Crystal  Symmetry  Case  Theory  Remark  Result  experimental value
AuZn5  #189  -1.5% biaxial strain in the (0001) plane, other dimensions held  GGA-PBEsol  without LO-TO splitting  highest zone-center phonon 215 cm⁻¹  -
RbYSnBr6  P312  -  DFT-LDA  -  theoretical band gap 3.33 eV  -
CdP4 (cadmium tetraphosphide)  #14  -  r²SCAN  without LO-TO splitting  highest zone-center phonon 479 cm⁻¹  -
AlPt3  #221  -1.2% biaxial strain in the (001) plane  PET-OMAD-S (machine-learned potential)  -  volume 14.3 Å³ per atom  -
Al3CuLa  #107  on the lattice of LaAuAl3  HSE  -  theoretical band gap 0.00 eV  -
RaSeSrTe  #160  -  HSE  -  theoretical smallest direct gap 3.052 eV; hole mass (harmonic mean over directions) 0.458 m_e  -
PtNi2Si4  R-3m  -  r²SCAN  -  lowest optical phonon at the zone centre (negative if imaginary) 69.72 cm⁻¹  -
Cu5Ru  #155  -  GGA-PBEsol  -  lowest optical phonon at the zone centre (negative if imaginary) 106.6 cm⁻¹; resistivity from phonons at 300 K (in the basal plane) 19.46 μΩ cm; resistivity from phonons at 300 K (along c) 27.10 μΩ cm; electron-phonon coupling constant λ 0.164; electrons' mean free path at 300 K 6.948 nm  -
BiIrP  #14  -  GGA-PBEsol  -  shear modulus (Hill average) 82.99 GPa; Young's modulus (Hill average) 208.9 GPa; highest zone-centre vibration of the computed cell 461.4 cm⁻¹; Poisson's ratio (Hill average) 0.259; longitudinal speed of sound in a polycrystal 4.569 km/s; transverse speed of sound in a polycrystal 2.606 km/s  -
Rh5Sb3  Cmmm  -  HSE  -  volume 16.1 Å³ per atom  -
Ga4Nb3Pd4Zr  #8  -  r²SCAN  -  formation energy -0.52 eV per atom  -
HfTaGaC  P-3m1  -0.5% biaxial strain in the (11-20) plane  r²SCAN+SOC  -  volume 15.0 Å³ per atom  -
Ruddlesden-Popper Sr2TiO4  I4/mmm  +1.5% shear strain between [100] and [001]  r²SCAN  -  lowest optical phonon at the zone centre (negative if imaginary) 117.3 cm⁻¹; mean electronic relative permittivity 4.549; long-wavelength refractive index (mean over directions) 2.133  unstrained Sr2TiO4 (I4/mmm): electronic permittivity 4.5 (powder, infrared reflectivity fit)
ZrAgGe2  P4/nmm  -  HSE  -  formation energy -0.41 eV per atom  -
K2TeO4 (potassium tellurate)  #139  -  GGA-PBEsol  -  elastic constant C33 102.2 GPa; elastic constant C44 19.89 GPa; Poisson's ratio (Hill average) 0.253; longitudinal speed of sound in a polycrystal 5.425 km/s; transverse speed of sound in a polycrystal 3.120 km/s; elastic Debye temperature 417.7 K  -
CdHgMgS3  #44  -  rMGGAC  -  hole mass (harmonic mean over directions) 0.518 m_e  -
CuGeP2  #122  +1% biaxial strain in the (001) plane  HSE  without LO-TO splitting  highest zone-center phonon 368 cm⁻¹  -
rhombohedral lanthanum aluminate  -  +1.5% shear strain between [1-100] and [11-20]  G0W0+BSE  -  refractive index at 589 nm with excitons 2.123  unstrained LaAlO3 (R-3c): refractive index 2 (at 1240 nm, spectroscopic ellipsometry)
PtTa  #51  -2% uniaxial strain along [001]  GGA-PBEsol  -  volume 15.8 Å³ per atom  -
Ti3Sn  Pm-3m  -0.8% biaxial strain in the (001) plane  WC  -  density of states within about 0.2 eV of the Fermi level 1.455 states/eV per atom; mean Fermi velocity 2.014 10⁵ m/s; energy relative to the unstrained cell 0.335 meV/atom; mean in-plane stress, positive in tension -0.338 GPa  -
B1 aluminum nitride  -  -3.6% biaxial strain in the (001) plane, other dimensions held  HSE  -  theoretical smallest direct gap 8.259 eV  AlN (F-43m): smallest direct gap 5.93 eV (film, spectroscopic ellipsometry)
BaMg7O8  #187  -  r²SCAN  -  density 4.074 g/cm³; mean distance to the nearest neighbour 2.141 Å; lattice constant a 6.155 Å; lattice constant c 5.409 Å; mean distance from Ba to its 6 nearest neighbours 2.416 Å; mean distance from Mg to its 6 nearest neighbours 2.210 Å  -
Al5In2P7  #160  -  GGA-PBEsol  -  electron effective mass 0.34 electron masses  -
AgAuNi2Si4Sr2  #21  -  r²SCAN  without LO-TO splitting  highest zone-center phonon 337 cm⁻¹  -
ZrTiCu  P4/mmm  -  GGA-PBEsol  without LO-TO splitting  highest zone-center phonon 266 cm⁻¹  -
MgCd2HgTe4  Amm2  -  r²SCAN  -  lattice constant a 4.632 Å; lattice constant b 9.234 Å; lattice constant c 13.07 Å; density 5.704 g/cm³; mean distance to the nearest neighbour 2.822 Å  -
Co2PdSi2  #127  -  r²SCAN+rVV10  -  density of states within about 0.2 eV of the Fermi level 0.510 states/eV per atom  -
AsF6InV  #143  -  r²SCAN  -  magnetic moment 0.33 μB per atom  -
AlCo3Pt2  #10  -  r²SCAN  doubtful: the cell isn't fully relaxed; without LO-TO splitting  highest zone-center phonon 360 cm⁻¹  -
AgBHg2S2Se2  #31  -  BEEF-vdW  -  formation energy -0.13 eV per atom  -
InGaB2As4  Amm2  on the lattice of InGaB2P4  GGA-PBEsol  -  mean distance to the nearest neighbour 2.132 Å; mean distance from the As site to its first shell of neighbours 2.115 Å  -
ZnAl2SnO6  P-3m1  -  rVV10  without LO-TO splitting  highest zone-center phonon 840 cm⁻¹  -